Simulation summary

mBJ predicts that the lanthanum lead tantalum oxide LaPb2TaO6 [C2/m] has a computed smallest direct gap of 3.295 eV.

optB88-vdW predicts that SnGeSSe [Pmc21] (+2% biaxial strain in the (001) plane) has a computed smallest direct gap of 1.092 eV.

HSE06@PBE predicts that Ga3AlIn2N6 [P31m] (+1.5% uniaxial strain along [1-100]) has a computed smallest direct gap of 2.325 eV.

HSE06@PBE gives the gallium aluminum antimonide Ga2AlSb3 [P3m1] a computed smallest direct gap of 0.901 eV.

HSE06 predicts that the lead hafnium nitride PbHfN2 [P3m1] (on the lattice of PbTiN2) has a computed smallest direct gap of 1.382 eV.

HSE06@PBE gives the aluminum yttrium lutetium oxide AlYLu2O6 [R32] a computed smallest direct gap of 4.973 eV.

PBE0 predicts that the indium gallium aluminum arsenide In4GaAlAs6 [P3m1] has a computed smallest direct gap of 1.188 eV.

HSE06@PBE predicts that ordered Ge1.5Si1.5N4 [Imm2] (+1% biaxial strain in the (001) plane) has a computed smallest direct gap of 3.229 eV.

GW (G0W0@LDA) gives Ga2AlPAs2 [P3m1] (+2.4% uniaxial strain along [0001], other dimensions held) a computed smallest direct gap of 0.949 eV.

LDA predicts that the barium zirconium hafnium oxide Ba2ZrHfO6 [P4/mmm] has a computed smallest direct gap of 3.436 eV.

PBE0 predicts that KTlI2 [P-3m1] has a computed smallest direct gap of 4.446 eV.

MS2 predicts that the copper tantalum niobium selenide Cu6TaNbSe8 [P-42m] has a computed smallest direct gap of 1.804 eV.

WC predicts that Ga2AlP2As [P3m1] has a computed smallest direct gap of 1.157 eV.

HSE06@PBE predicts that a sheet of MoSeTe (-1.2% biaxial strain in its plane) has a computed smallest direct gap of 2.119 eV.

GW (G0W0@PBE) predicts that ordered AlAs0.5Sb0.5 [P3m1] has a computed smallest direct gap of 1.257 eV.

WC predicts that Hf3SnO8 [P-4m2] has a computed smallest direct gap of 2.624 eV.

HSEsol predicts that the strontium zirconium titanium oxide Sr2ZrTiO6 [Amm2] (started as Amm2) has a computed smallest direct gap of 4.768 eV.

HSE06@PBE gives BeHg3Zn2Te6 [Cm] a computed smallest direct gap of 0.876 eV.

In experiments on In0.5Al0.5N (alloy, wurtzite, P63mc), the optical gap is 2.56 eV (film, sputtered on sapphire, degenerate n-type 10^20-10^21 cm-3, Burstein-Moss shifted). GW (G0W0@PBE) predicts that ordered In0.5Al0.5N [P3m1] has a computed smallest direct gap of 1.684 eV.

When Se (P3221) is measured, the smallest direct gap is 1.95 eV (at an unstated temperature). PBEsol predicts that gray selenium (Se) has a computed smallest direct gap of 0.459 eV.

PBEsol predicts that Cu8O3S [P-42m] (-2% uniaxial strain along [110]) has a computed smallest direct gap of 0.650 eV.

HSE06+D3(BJ) predicts that B4PAsSb2 [Pm] has a computed smallest direct gap of 1.202 eV.

HSE06@PBE predicts that ordered WS0.75Se1.25 [Cm] has a computed smallest direct gap of 1.710 eV.

HSE06 predicts that Li4TiCO6 [C2] (-3% biaxial strain in the (001) plane) has a computed smallest direct gap of 6.234 eV.

HSE06@PBE gives Ga2AlP2Sb [Cm] a computed smallest direct gap of 1.520 eV.

LDA predicts that AuSbMo2O8 [P2] has a computed smallest direct gap of 0.777 eV.

PBE predicts that the calcium lead titanium oxide CaPbTi2O6 [P4mm] has a computed smallest direct gap of 2.887 eV.

PBEsol0 predicts that Al3PAsSb [Imm2] (on the lattice of Ga3PAsSb) has a computed smallest direct gap of 2.550 eV.

HSEsol predicts that InScO3 [C2/m] (at 5 GPa) has a computed smallest direct gap of 4.729 eV.

mBJ predicts that the strontium aluminum zirconium oxide SrAl2ZrO6 [I-42m] has a computed smallest direct gap of 3.881 eV.

LDA gives Mo2SSe3 [P-6m2] (-1.5% biaxial strain in the (0001) plane) a computed smallest direct gap of 1.080 eV.

PBE0 predicts that Mo2SSeTe2 [P3m1] (-1% biaxial strain in the (0001) plane) (remark: doubtful) has a computed smallest direct gap of 1.281 eV.